| compound | symmetry | case | functional | remark | maximum zone-center phonon frequency (no LO-TO splitting) [1/cm] | experiment |
|---|---|---|---|---|---|---|
| KHCl2 | I4/mcm | on the lattice of KHBr2 | r2SCAN meta-GGA | without LO-TO splitting | 849 | - |
| Al$_6$As$_5$Sb | P-4m2 | - | PET-OMAD-S (machine-learned potential) | without LO-TO splitting | 378 | - |
| AgIr$_2$CuAl$_4$ | P4mm | - | PET-OMat-S (machine-learned potential) | without LO-TO splitting | 390 | - |
| Au$_3$In | P4/mmm | - | PET-OMAD-S (machine-learned potential) | without LO-TO splitting | 158 | - |
| TiFe$_2$Pb | Fm-3m | - | HSE06 hybrid DFT | without LO-TO splitting | 272 | - |
| In$_2$CuAu | Amm2 | - | r2SCAN meta-GGA | without LO-TO splitting | 141 | - |
| TiRh$_5$ | Cmmm | external pressure of 15 GPa | HSE06 hybrid DFT | without LO-TO splitting | 299 | - |
| MgCu$_2$SbS$_4$ | I-42m | - | DFT (PBEsol) | without LO-TO splitting | 344 | - |
| In$_2$Si$_2$O$_7$ | C2/m | - | r2SCAN meta-GGA | without LO-TO splitting | 1154 | highest zone-centre phonon = 1175 cm⁻¹ (infrared spectroscopy) |
| TaSi$_2$C$_3$ | P3m1 | uniaxial [0001] strain of +2% | r2SCAN meta-GGA | without LO-TO splitting | 769 | - |
| GeSi3 | P-6m2 | - | HSE06 hybrid DFT | without LO-TO splitting | 509 | Si0.75Ge0.25 (diamond-type random alloy, Fd-3m): highest zone-centre phonon = 502 cm⁻¹ (film, 300 K, Raman scattering) |
| Ag2ZnSiTe4 | I-4 | on the lattice of Ag2ZnTiTe4 | PET-OMat-S (machine-learned potential) | without LO-TO splitting | 313 | - |
| MnCo$_2$Pt | P4/mmm | - | DFT (PBEsol) | without LO-TO splitting | 262 | - |
| BaSn2Te3 | P-3m1 | - | PET-OMat-S (machine-learned potential) | without LO-TO splitting | 123 | - |
| Sn$_2$Pb$_3$Si$_3$ | Cmm2 | - | HSE06 hybrid DFT | without LO-TO splitting | 379 | - |
| Ir5Al4Ge | P4/mmm | -2% uniaxial strain along [110] | r2SCAN meta-GGA | doubtful: the k-mesh, or the interpolation on it, may be too coarse; without LO-TO splitting | 432 | - |
| Al$_2$CO | R-3m | external pressure of 12 GPa | DFT (PBEsol) | without LO-TO splitting | 819 | - |
| Cu$_2$ZnHfSe$_4$ | I-42m | - | MACE-MPA-0 (machine-learned potential) | without LO-TO splitting | 226 | - |
| Ce$_2$N$_2$Se | P-3m1 | biaxial ε$_∥$ = -2%, (0001) plane | DFT (PBEsol) | without LO-TO splitting | 445 | - |
| GaAlTe2 | P-6m2 | - | rVV10 | without LO-TO splitting | 418 | - |
| Bi$_3$SbSe$_2$Te$_4$ | R3m | uniaxial [1-100] strain of -0.75% | PET-OMat-S+D3(BJ) (machine-learned potential) | without LO-TO splitting | 170 | - |
| CsNO3 | Pmmn | +2% biaxial strain in the (100) plane, other dimensions held | SOGGA | without LO-TO splitting | 1421 | - |
| Pb2AlNbO6 | Fm-3m | - | DFT (PBEsol) | without LO-TO splitting | 805 | - |
| CaY$_2$Pt$_2$Au | I4mm | - | MACE-MPA-0 (machine-learned potential) | without LO-TO splitting | 189 | - |
| CaLaRu2Sn2 | P4mm | - | HSE12s | without LO-TO splitting | 226 | - |
| LaCdZnAl$_2$ | I-4m2 | - | HSE06 hybrid DFT | without LO-TO splitting | 376 | - |
| Na$_2$CdHfSe$_2$Te$_2$ | Fmm2 | - | MACE-MPA-0 (machine-learned potential) | without LO-TO splitting | 211 | - |
| Cs2CaI3Cl | Immm | - | r2SCAN meta-GGA | without LO-TO splitting | 258 | - |
| SiZrCN | R3m | - | MACE-MPA-0 (machine-learned potential) | without LO-TO splitting | 605 | - |
| Ca$_6$Se$_3$TeS$_2$ | C2/m | - | HSE06 hybrid DFT | without LO-TO splitting | 250 | - |
| Al$_5$P$_3$As$_2$ | Imm2 | external pressure of 4 GPa | r2SCAN meta-GGA | without LO-TO splitting | 469 | - |
| BaMgAsBr | P4/nmm | biaxial ε$_∥$ = +1%, (110) plane | PET-OMAD-S (machine-learned potential) | without LO-TO splitting | 264 | - |